Calculated properties

We ran GFN1-xTB (tight binding) on CoNiSi4 (cobalt nickel silicide) [P4/mmm, #123] (under biaxial strain of -1.5% in the (001) plane) (remark: without LO-TO splitting) and found that its highest phonon wavenumber at q = 0 (without LO–TO splitting) is 365 cm^-1.
When VSi (vanadium silicide) [F-43m, #216] is calculated with r²SCAN, the N(E) within ~0.2 eV of E_F is 1.262 states/eV per atom, the mean carrier speed at the Fermi energy is 1.468 10⁵ m/s, the spin polarisation near the Fermi level is 91.66 % and the largest single-site spin moment (m_max) is 1.116 μB.
As measured, KI (B1, Fm-3m) has a density of 3.13 g/cm³. When KI [Cmcm] is calculated with rev-vdW-DF2, the ρ is 3.385 g/cm³, the ⟨d_NN⟩ is 3.485 Å, the cell length a is 4.461 Å, the b-axis lattice constant is 13.23 Å, the c is 5.519 Å and the ⟨d_NN⟩ (K site, 9-fold coordination) is 3.730 Å.
When Hf2CN [C2/m] (-2% uniaxial strain along [100]) is calculated with GGA-PBEsol, the cell length a is 10.46 Å, the b-axis lattice constant is 3.239 Å, the c is 9.128 Å, the ρ is 13.58 g/cm³, the ⟨d_NN⟩ is 2.241 Å and the d_min(C–first shell) is 2.217 Å.
When GeSi5 [Imm2, #44] is calculated with HSE06@PBE, the calculated E_g (direct) is 1.643 eV.
When Sr2TiNbO6 [P4/mmm] (+1.5% biaxial strain in the (001) plane) is calculated with r²SCAN, the out-of-plane strain normal to (001) is -0.774 %.
We ran r2SCANh+D4 on protactinium tetrachloride [I4_1/amd, #141] and found that its calculated bandgap is 1.9 eV.
Experimentally, unstrained ZrO2 (tetragonal, P42/nmc) has a band gap of 5.8 eV. We ran revPBE on zirconia [P4_2/nmc, #137] (uniaxial strain ∥ [100]: +2%) and found that its calculated bandgap is 4.0 eV.
We ran r²SCAN on scandium niobate [P-4m2, #115] and found that its harmonic mean of the directional hole effective masses is 1.408 m_0.
As measured, CO2 (Pa-3) has a volume of 14.82 Å³/atom (150 K, diffraction). When carbon dioxide [R32, #155] is calculated with GGA-PBEsol, the cell volume per atom is 9 Å³/atom.
When CdSnO2 (cadmium tin oxide) [P2_1/m, #11] is calculated with vdW-DF-cx, the calculated E_g (direct) is 1.176 eV.
We ran GGA-PBEsol on Pb4SnSe5 (lead tin selenide) [R-3m, #166] (under biaxial strain of -1% in the (0001) plane) and found that its cell length a is 4.250 Å, its c is 53.18 Å, its ρ is 8.040 g/cm³, its ⟨d_NN⟩ is 3.019 Å, its d_min(Se–first shell) is 2.977 Å and its first-shell Se bond distance (max.) is 3.045 Å.
When Zn3CSe [Pmmm, #47] is calculated with LDA, the ΔE_f is 0.3 eV per atom.
We ran r²SCAN on Mg3Zn3S5Se [P3m1] (-2.25% uniaxial strain along [11-20]) and found that its cell length a is 3.941 Å, its c is 19.39 Å, its ρ is 3.291 g/cm³, its ⟨d_NN⟩ is 2.380 Å, its d_min(S–first shell) is 2.329 Å and its first-shell S bond distance (max.) is 2.450 Å.
When CsFeMnO4 [Cm] is calculated with PBE+U, the cell volume per atom is 20 Å³/atom.
We ran LDA on SnPbSSe [Pm] and found that its harmonic mean of the directional hole effective masses is 0.357 m_0, its shear modulus (VRH average) is 21.96 GPa, its isotropic Young's modulus in the Voigt–Reuss–Hill (VRH) scheme is 55.91 GPa and its ν_VRH is 0.273.